Simulation summary

Experimentally, CuAlTe2 (I-42d) has a thermal conductivity of 0.032 W/(cm K), or 3.2 W/(m K) (chalcopyrite). With DFT-PBEsol, we obtain for chalcopyrite copper aluminum telluride (temperature: 300) a lattice thermal conductivity κl parallel to c at T = 300 K from Boltzmann transport calculations with the PBEsol functional of 11.67 W m-1 K-1. With DFT (r2SCAN), we obtain for FeCoAl4 [P4/mmm] a shear modulus of 110 GPa and an elastic modulus of 263 GPa. With G0W0@r2SCAN, we obtain for Ca4Al6O13 (tetracalcium trialuminate) [I-43m] a calculated min. direct gap (G0W0, incl. SOC) of 6.75 eV and a lowest direct bandgap relative to the fundamental bandgap (one-shot GW with spin-orbit interaction) of 0.00 eV. Calculations on a La2NiPtO6(010) slab [P21/c] with DFT (r2SCAN) yield a surface formation energy of 1.51 J/m². Calculations on SrCa2CdO4 [Cmmm] with hybrid DFT (HSE06) yield a valence-band Nv*K* at the HSE06 level of 5.1, a smallest principal hole effective mass (HSE06) of 0.74 m_0, a maximum effective mass of holes over all directions with the HSE06 hybrid functional of 2.00 m_0, a min[E_VB1(k) − E_VB2(k)] for the top two valence bands near the VBM (HSE06) of 0.03 eV, an assured p-type complexity factor at the HSE06 level of 3.2 and an assured m*_DOS,h (HSE06) of 2.37 m_0. With strained cells' stresses (r2SCAN), we obtain for SnS2 [Fd-3m] a longitudinal elastic constant supplied to AMSET of 84 GPa. Calculations on ScC (scandium monocarbide) [Pnma] with anisotropic Eliashberg theory in r2SCAN yield an anisotropic Eliashberg Tc (r2SCAN) of 1.2 K. With a fit to the RPA's screening (on r2SCAN's bands), we obtain for beta-lutetium pyrosilicate a screening wave vector of 1.45 Å⁻¹. Calculations on Y8As3S4 [C2/m] with anisotropic Eliashberg theory in r2SCAN yield an anisotropic Eliashberg Tc (r2SCAN) of 0.0 K. Experiment gives Sr2CaWO6 (P21/c) a volume of 13.84 Å³/atom (293 K, diffraction). With hybrid DFT (HSE06), we obtain for monoclinic Sr2CaWO6 a volume per atom of 13.8 Å^3/atom. With AMSET without the carriers' screening of phonons (r2SCAN's bands fitted to HSE06's, with spin-orbit coupling), we obtain for ScInS3 [Fddd] (temperature: 600, bands: hse06, carriers: holes, doping: 19) an AMSET thermopower at 600 K for 10¹⁹ cm⁻³ hole doping of 497 μV K⁻¹, an AMSET power factor S²σ at optimal hole doping at 600 K of 7.4 μW/(cm K²), a doping-optimised p-type AMSET power factor along the most favourable axis at 600 K of 8.3 μW/(cm K²), an AMSET peak σS² along the most favorable axis divided by σS² along the least favorable axis at equal p-type doping and 600 K of 1.2 and a maximum p-type thermoelectric figure of merit at 600 K (assumed κL) of 0.35. With DFT (r2SCAN), we obtain for TaW4 [R-3m] a mass per unit volume of 18.75 g/cm3, a decomposition energy ΔEd (compound minus competing phases) of 2 meV/atom, an atomization energy per atom of 8.05 eV per atom and a density of states at the Fermi level of 0.35 per eV per atom. Calculations on a Ca4SiO6(10-10) slab [R-3c] with DFT (r2SCAN) yield an ionization energy of 5.08 eV. Calculations on Bi6VO12 [R-3] with DFT (r2SCAN) yield a shear modulus of 26 GPa and an elastic modulus of 70 GPa. Calculations on Ru6Al5As [Immm] with DFT (r2SCAN) yield a calculated band gap Eg of 0.00 eV. With DFT (r2SCAN), we obtain for Dy5Ru2Bi [I4/mcm] (remark: 4f levels left out) a calculated band gap Eg of 0.00 eV.